Simulation summary

Formula  Space group  Case  Theory  Result  experimental value
monoclinic Mg2CdHgZnTe5  #8  -  r²SCAN  volume 33.3 Å³/atom  -
tetragonal YCuAl5  #123  -  PBEsol  formation energy -0.29 eV/atom  -
B2 CoGa  #221  at 6 GPa  LDA  density of states within about 0.2 eV of the Fermi level 0.660 states/eV per atom; mean Fermi velocity 2.805 10⁵ m/s  -
orthorhombic La2PtAl  #38  -  r²SCAN  formation energy -0.81 eV/atom  -
FeCo2Ga  Fm-3m  +2.4% biaxial strain in the (001) plane  HSE03  calculated band gap 0.00 eV  unstrained FeCo2Ga (Fm-3m): band gap 0 eV (metallic, no gap)
trigonal MgHgZn2S4  #156  -  PET-OMat-S (machine-learned potential)  volume 22.5 Å³/atom  -
rhombohedral Rb4PI  #166  -  PET-OMat-S (machine-learned potential)  shear modulus (Hill average) 4.46 GPa; Young's modulus (Hill average) 11.38 GPa; elastic constant C11 16.02 GPa; elastic constant C12 7.74 GPa; elastic constant C13 5.09 GPa; elastic constant C33 10.81 GPa  -
NiAl3  C2/m  +2% uniaxial strain along [100]  r²SCAN  lowest optical phonon at the zone centre (negative if imaginary) 93.14 cm⁻¹  -